Calculated properties

At the r²SCAN+rVV10 level, Sc2InC [P63/mmc] shows a volume of 18 Å³ per atom. According to HSE06 hybrid DFT, Sr2ScTaO6 [P21/c] has a lattice thermal conductivity in its best direction at 300 K by the Boltzmann equation in HSE06 of 3.60 W/(m K). According to r2SCAN meta-GGA, Mg7Pd2Ga2 [#12] has a product of λ and the phonons' mean square energy in r2SCAN, with any correction for spin-orbit coupling of 112 meV² and a logarithmic mean energy of the phonons that couple of 14.7 meV. In experiments on Tl4SiS4 (monoclinic), the density is 6.59 g/cm³ (calculated from lattice parameters, X-ray). According to r²SCAN+rVV10, Tl4SiS4 [#9] has a density of 6.65 g/cm³, an energy above competing phases of -28 meV/atom and a cohesive energy of 3.56 eV/atom. At the HSE06 hybrid DFT level, thallium(I) arsenate [#173] shows a computed least direct gap of 3.58 eV. According to strained cells' levels (r²SCAN, without spin-orbit coupling), chalcopyrite silver gallium telluride has a holes' deformation potential of 2.8 eV. According to r²SCAN+rVV10, ScZr2Te4 [C2/m] has a shear modulus of 35 GPa and a Young's modulus of 89 GPa. At the r2SCAN meta-GGA level, Mn3CoSi4 [#146] shows a ratio of the second-greatest to the greatest of the three principal plasma energies of 1, a share of sunlight that a flat surface absorbs of 51 %, a transmittance of daylight through a film 10 nm thick of 25 %, a plasmonic quality −ε1/ε2 at 633 nm of 0.00, a reflectance at 633 nm of 47 % and a contrast of the reflectance between polarisations at 633 nm of 3 points. According to r²SCAN+rVV10, Bi4As2S3 [P-3m1] has a shear modulus of 20 GPa and a Young's modulus of 52 GPa. As measured, Y2Ge2O7 (P41212) has a refractive index of 1.84. At the r²SCAN, of the electrons alone, at long wavelengths level, pyrochlore yttrium pyrogermanate shows a birefringence of 0.000 and a refractive index of 2.022. Experimentally, Ba5Ta4O15 (P-3m1) has a volume of 14.29 Å³/atom (298 K, diffraction). At the r2SCAN meta-GGA level, Ba5Ta4O15 [P-3m1] shows a volume of 14 Å³ per atom. At the r²SCAN0 level, Zn2HfO4 [#12] shows a static dielectric constant of 13. According to linear response in r²SCAN, Ti4CO [#119] has an electron-phonon coupling λ in r2SCAN of 0.51. At the r²SCAN+rVV10 level, SrCu2O2 [#141] shows a shear modulus of 30 GPa and a Young's modulus of 82 GPa. According to r2SCAN meta-GGA, a (1 1 0) slab of RhCu2Al7 [#128] has a surface energy of 1.4 J/m². According to phonons alone in r²SCAN, at 300 K, Sc4SiSe3 [#139] has a mean free path of electrons at 300 K in r2SCAN, with any correction for spin-orbit coupling of 7.6 nm and a phonon-limited resistivity at 300 K of 23.32 μΩ cm. According to r2SCAN meta-GGA, rhombohedral lanthanum nickel manganite [#148] has a formation energy of -2.8 eV per atom. According to r2SCAN meta-GGA, beta-MgPd3 [Pm-3m] has a magnetic moment of 0.0 μB per atom. According to r²SCAN, for the best-conducting or the mean polarisation, HfSiS [#129] (remark: above a zero of ε1 at 1.19 eV that is too damped to count) has an energy of the lowest plasmon for the best-conducting or the mean polarisation of 20.39 eV. According to r²SCAN+rVV10, Sc2GeSe4 [#12] has a shear modulus of 31 GPa and a Young's modulus of 77 GPa. At the r²SCAN+rVV10 level, CuIn2Se4 [#227] shows a shear modulus of 23 GPa and a Young's modulus of 62 GPa. At the r2SCAN meta-GGA level, Ta2Ru6B [#225] shows a density of 13.20 g/cm³, an energy above competing phases of 13 meV/atom, a cohesive energy of 7.02 eV/atom and a states at Fermi level of 0.63 per eV per atom. Experimentally, MgO (Fm-3m) has a thermal conductivity of 42 W/(m K) (ceramic, 293 K, commercial material). At the Boltzmann equation in PET-MAD, on a structure that the potential relaxed and DFT didn't level, MgO [Fm-3m] (temperature: 300) shows a mean lattice thermal conductivity at 300 K by the Boltzmann equation in a learned potential of 53.96 W/(m K), a lattice thermal conductivity in its best direction at 300 K by the Boltzmann equation in a learned potential of 53.96 W/(m K), a lattice thermal conductivity in its worst direction at 300 K by the Boltzmann equation in a learned potential of 53.96 W/(m K), a ratio of the best direction's lattice thermal conductivity to the worst's at 300 K by the Boltzmann equation in a learned potential of 1.00, a mean lattice thermal conductivity with one isotope of each element at 300 K by the Boltzmann equation in a learned potential of 62.68 W/(m K) and a mean width of the phonons, as a share of their frequency, at 300 K by the Boltzmann equation in a learned potential of 0.72 %. At the r²SCAN+U level, FeIn3Ti2O10 [P21] (remark: without LO-TO splitting) shows a highest zone-center phonon of 858 cm⁻¹.